Within rVV10, trigonal MoHfSe₂Te₂ (space group P-3m1) (remark: without LO-TO splitting) is found to have a highest-frequency Γ mode without LO–TO splitting of 239 cm⁻¹.
monoclinic Al₂Ni₃Co (space group P2/m) was studied in MACE-MPA-0 (machine-learned potential) (remark: without LO-TO splitting), where its highest-frequency Γ mode without LO–TO splitting equals 318 cm⁻¹.
Within r²SCAN, trigonal AlB₅N₆ (space group P3m1) ((0001) plane strained biaxially by +0.75%) (remark: without LO-TO splitting) is found to have a highest-frequency Γ mode without LO–TO splitting of 1263 cm⁻¹.
orthorhombic LaGeNO₂ (space group Imma) was studied in GGA-PBEsol (remark: without LO-TO splitting), where its highest-frequency Γ mode without LO–TO splitting equals 768 cm⁻¹.
Within HSE06, monoclinic TaLuO₄ (space group P2/c) (under uniaxial strain of +2.4% in the [010] direction) (remark: without LO-TO splitting) is found to have a highest-frequency Γ mode without LO–TO splitting of 828 cm⁻¹.
Within GGA-PBEsol, monoclinic MoInO₄F (space group C2/m) (under 3 GPa pressure) (remark: without LO-TO splitting) is found to have a highest-frequency Γ mode without LO–TO splitting of 984 cm⁻¹.
Ga3AlSb4 (space group Amm2) (+1.2% uniaxial strain along [001]) was studied in LDA (remark: without LO-TO splitting), where its highest-frequency Γ mode without LO–TO splitting equals 328 cm⁻¹.
Within PET-OMat-S+D3(BJ) (machine-learned potential), monoclinic TeBr₃ (space group Cm) (under 1.5 GPa pressure) (remark: without LO-TO splitting) is found to have a highest-frequency Γ mode without LO–TO splitting of 225 cm⁻¹.
Within GGA-PBEsol, rhombohedral ZnMn₂Y (space group R3m) (remark: without LO-TO splitting) is found to have a highest-frequency Γ mode without LO–TO splitting of 316 cm⁻¹.
Within PET-OMAD-S (machine-learned potential), stannite HgCu₂GeS₄ (space group I-42m) ((110) plane strained biaxially by -0.5%) (remark: without LO-TO splitting) is found to have a highest-frequency Γ mode without LO–TO splitting of 366 cm⁻¹.
Within HSE06, hexagonal YSi₂ (space group P6/mmm) (+3.6% [0001]/[1-100] shear strain) (remark: without LO-TO splitting) is found to have a highest-frequency Γ mode without LO–TO splitting of 420 cm⁻¹.
Within GGA-PBEsol, hexagonal Au₃BaB₂ (space group P6/mmm) (remark: without LO-TO splitting) is found to have a highest-frequency Γ mode without LO–TO splitting of 410 cm⁻¹.
cubic MgNaSb (space group F-43m) was studied in GGA-PBEsol (remark: without LO-TO splitting), where its highest-frequency Γ mode without LO–TO splitting equals 202 cm⁻¹.
orthorhombic In₅NAs₄ (space group Imm2) was studied in GGA-PBEsol (remark: without LO-TO splitting), where its highest-frequency Γ mode without LO–TO splitting equals 487 cm⁻¹.
Within GGA-PBEsol, tetragonal AlAg₂Pd₂ (space group I4/mmm) (remark: without LO-TO splitting) is found to have a highest-frequency Γ mode without LO–TO splitting of 337 cm⁻¹.
Within PET-OMat-S+D3(BJ) (machine-learned potential), rhombohedral Ga₂Tl₂Se₃Te (space group R3m) ((0001) plane strained biaxially by +0.8%) (remark: without LO-TO splitting) is found to have a highest-frequency Γ mode without LO–TO splitting of 272 cm⁻¹.
cubic SnZnCs₂Cl₆ (space group Fm-3m) was studied in PET-MAD-S 1.6 (machine-learned potential) (remark: without LO-TO splitting), where its highest-frequency Γ mode without LO–TO splitting equals 270 cm⁻¹.
Within GGA-PBEsol, hexagonal NbTa₂N₃ (space group P-62c) (remark: without LO-TO splitting) is found to have a highest-frequency Γ mode without LO–TO splitting of 686 cm⁻¹.
rhombohedral LaRb₂CsI₆ (space group R3) was studied in PET-MAD-S 1.6+D3(BJ) (machine-learned potential) (remark: without LO-TO splitting), where its highest-frequency Γ mode without LO–TO splitting equals 128 cm⁻¹.
Measurements on unstrained Sn (beta-Sn, body-centred tetragonal, I41/amd) find a highest zone-centre phonon of 125.1 cm⁻¹ (300 K, Raman scattering). beta-Sn (space group I4₁/amd) (ε = -3.6% along [100], all other strain components zero) was studied in PET-OMat-S (machine-learned potential) (remark: without LO-TO splitting), where its highest-frequency Γ mode without LO–TO splitting equals 128 cm⁻¹.
Within WC, cubic Sn₂Rh (space group Fm-3m) (remark: without LO-TO splitting) is found to have a highest-frequency Γ mode without LO–TO splitting of 161 cm⁻¹.
cubic WO₃ (+2.25% [001]/[110] shear strain) was studied in LDA (remark: without LO-TO splitting), where its highest-frequency Γ mode without LO–TO splitting equals 618 cm⁻¹.
orthorhombic Sn₂AgTe₃ (space group Immm) (under uniaxial strain of +3% in the [010] direction) was studied in PET-MAD-S 1.6 (machine-learned potential) (remark: without LO-TO splitting), where its highest-frequency Γ mode without LO–TO splitting equals 114 cm⁻¹.
Within GGA-PBEsol, cubic AlCoVLi (space group F-43m) (remark: without LO-TO splitting) is found to have a highest-frequency Γ mode without LO–TO splitting of 532 cm⁻¹.
Within SOGGA11, tetragonal In₂TaTi₃ (space group P4/mmm) (under 10 GPa pressure) (remark: without LO-TO splitting) is found to have a highest-frequency Γ mode without LO–TO splitting of 258 cm⁻¹.
monoclinic TlLiRb₂I₄ (space group P2/m) was studied in LDA (remark: without LO-TO splitting), where its highest-frequency Γ mode without LO–TO splitting equals 154 cm⁻¹.
Within GGA-PBEsol, tetragonal VCs₂OF₅ (space group I4mm) (remark: without LO-TO splitting) is found to have a highest-frequency Γ mode without LO–TO splitting of 941 cm⁻¹.
orthorhombic Sn₄SrSe₅ (space group Immm) was studied in PET-OMAD-S (machine-learned potential) (remark: without LO-TO splitting), where its highest-frequency Γ mode without LO–TO splitting equals 181 cm⁻¹.
Within GGA-PBEsol, tetragonal AlTiLaGe₂ (space group I-4m2) (remark: without LO-TO splitting) is found to have a highest-frequency Γ mode without LO–TO splitting of 305 cm⁻¹.
When unstrained BN (hexagonal, AA' stacking, P63/mmc) is measured, the highest zone-centre phonon is 1367 cm⁻¹ (infrared spectroscopy). h-BN (space group P63/mmc) (-1.2% biaxial strain in the (0001) plane) was studied in rev-vdW-DF2 (remark: without LO-TO splitting), where its highest-frequency Γ mode without LO–TO splitting equals 1413 cm⁻¹.
tetragonal CdZnSi₂As₄ (space group I-4) was studied in r²SCAN (remark: without LO-TO splitting), where its highest-frequency Γ mode without LO–TO splitting equals 394 cm⁻¹.
Within LDA, hexagonal Zr₂S (space group P6₃/mmc) (under uniaxial strain of +0.75% in the [0001] direction) (remark: without LO-TO splitting) is found to have a highest-frequency Γ mode without LO–TO splitting of 331 cm⁻¹.